Formula, Symmetry, measured, Functional, Average volume per atom [Å³ per atom]
Rh-Pd-Bi compound RhPd2Bi, "Pmma, no. 51", -, r2SCAN+rVV10, 16.5
thallium neodymium selenide (TlNdSe2), "R-3m, no. 166", -, HSE06, 31.1
Sm-Au-In compound SmAuIn, "P-62m, no. 189", volume = 23.16 Å³/atom (diffraction), r2SCAN, 23.6
copper tin antimonide (Cu48Sn15Sb), "Fmm2, no. 42", -, r2SCAN, 14.1
ordered CdTe0.25Se0.75, "Pmm2, no. 25", -, r2SCAN+rVV10, 29.9
vanadium molybdenum oxide (V3MoO6), "Ia-3, no. 206", -, r2SCAN+U, 10.9
BeAl2SiN4, "I-42m, no. 121", -, r2SCAN+rVV10, 9.4
Sr-Ca-Cu compound SrCaCu, "Cmcm, no. 63", -, r2SCAN+rVV10, 33.2